Within SG4, MgAl<sub>2</sub>O<sub>4</sub> (magnesium aluminate) in Cmcm, #63 is found to have a calculated widest band gap in the vicinity of the Fermi level of 5.043 eV and a calculated HOMO-LUMO gap of 5.043 eV.
Within r²SCAN0, a neutral Al-on-In antisite (site 4 of 4) in In4Al2P5Sb in P1 (48-atom cell) is found to have a calculated widest band gap in the vicinity of the Fermi level of 2.290 eV and a calculated HOMO-LUMO gap of 2.290 eV.
chalcopyrite silver aluminum selenide in I-42d, #122 was studied in HISS, where its calculated widest band gap in the vicinity of the Fermi level equals 2.777 eV and its calculated HOMO-LUMO gap equals 2.777 eV. As measured, it has a band gap of 2.55 eV (chalcopyrite).
Al replacing In (Al<sub>In</sub>) in InOsCa<sub>2</sub>O<sub>6</sub> in P2<sub>1</sub>/c, #14 (1/4 substitution) was studied in HSE (remark: not the ground state), where its calculated widest band gap in the vicinity of the Fermi level equals 2.007 eV, its calculated HOMO-LUMO gap equals 2.007 eV and its highest spin magnetic moment among all atomic sites equals 1.667 Bohr magnetons.
S replacing O (S<sub>O</sub>) (site 1 of 3) in Hf<sub>2</sub>PbBaO<sub>6</sub> in Imm2, #44 (1/18 substitution) was studied in DD-PBE0, where its calculated widest band gap in the vicinity of the Fermi level equals 4.378 eV and its calculated HOMO-LUMO gap equals 4.378 eV.
Within PBEsol0, Mn<sub>2</sub>MgP<sub>2</sub>O<sub>8</sub>F<sub>2</sub> in P-1, #2 is found to have a calculated widest band gap in the vicinity of the Fermi level of 4.057 eV, a calculated HOMO-LUMO gap of 4.057 eV and a highest spin magnetic moment among all atomic sites of 3.484 Bohr magnetons.
Within rVV10, Ge substituting for Bi in SrBi2O4 in R-3m (1 in 8) (remark: doubtful: the moment doesn't fit the electron count, so bands are partly filled on this k-mesh) is found to have a calculated widest band gap in the vicinity of the Fermi level of 0.480 eV and a calculated HOMO-LUMO gap of 0.000 eV.
In<sub>2</sub>STe<sub>2</sub> in Fdd2, #43 was studied in LDA, where its calculated widest band gap in the vicinity of the Fermi level equals 0.905 eV and its calculated HOMO-LUMO gap equals 0.905 eV.
Within r²SCAN0, a neutral Sc-on-Y antisite in YScIn2N4 in P21/m (32-atom cell) is found to have a calculated widest band gap in the vicinity of the Fermi level of 3.208 eV and a calculated HOMO-LUMO gap of 3.208 eV.
La replacing Y (La<sub>Y</sub>) (site 2 of 2) in Y<sub>2</sub>GeMoO<sub>8</sub> in I-4, #82 (25% La substitution) was studied in LDA, where its calculated widest band gap in the vicinity of the Fermi level equals 2.150 eV and its calculated HOMO-LUMO gap equals 2.150 eV.
Within r²SCAN, a neutral Ga vacancy defect (v<sub>Ga</sub>) (site 4 of 6) in ordered GaAs<sub>0.25</sub>Sb<sub>0.75</sub> in Cm, #8 (32-atom host supercell) is found to have a calculated widest band gap in the vicinity of the Fermi level of 0.230 eV and a calculated HOMO-LUMO gap of 0.000 eV. Measurements on undoped GaAs0.25Sb0.75 (alloy, F-43m) find a band gap of 0.68 eV (polycrystal, 300 K, optical).
Within BEEF-vdW, Co replacing Ge (Co<sub>Ge</sub>) in alpha-germanium telluride in R3m, #160 (1/16 substitution) (remark: doubtful: the moment doesn't fit the electron count, so bands are partly filled on this k-mesh) is found to have a calculated widest band gap in the vicinity of the Fermi level of 0.542 eV and a calculated HOMO-LUMO gap of 0.000 eV. Experimentally, undoped GeTe (R3m) has an optical gap of 0.8 eV (crystalline, approximate absorption edge, probably Burstein-shifted above the true gap).
Within GGA-PBEsol, Mg replacing Hf (Mg<sub>Hf</sub>) in monoclinic hafnium oxide (25% Mg substitution) is found to have a calculated widest band gap in the vicinity of the Fermi level of 3.831 eV and a calculated HOMO-LUMO gap of 0.000 eV. In the lab, undoped HfO2 (monoclinic, P21/c) shows a band gap of 5.8 eV.
Hg3Zn3S4Se2 in Cm was studied in mBEEF, where its calculated widest band gap in the vicinity of the Fermi level equals 0.759 eV and its calculated HOMO-LUMO gap equals 0.759 eV.
Within HSE, a neutral Zn-on-Cd antisite (Zn<sub>Cd</sub>) (next to 4 Se) in ordered Cd<sub>0.5</sub>Zn<sub>0.5</sub>S<sub>0.5</sub>Se<sub>0.5</sub> in P3m1, #156 (48-atom host supercell) is found to have a calculated widest band gap in the vicinity of the Fermi level of 1.729 eV and a calculated HOMO-LUMO gap of 1.729 eV. When Cd0.5Zn0.5S0.5Se0.5 (wurtzite, P63mc) is measured, the band gap is 2.43 eV (film, 300 K, optical transmission).
ordered In<sub>0.5</sub>Al<sub>0.5</sub>As<sub>0.25</sub>Sb<sub>0.75</sub> in Cm, #8 was studied in r²SCAN0, where its calculated widest band gap in the vicinity of the Fermi level equals 0.923 eV and its calculated HOMO-LUMO gap equals 0.923 eV.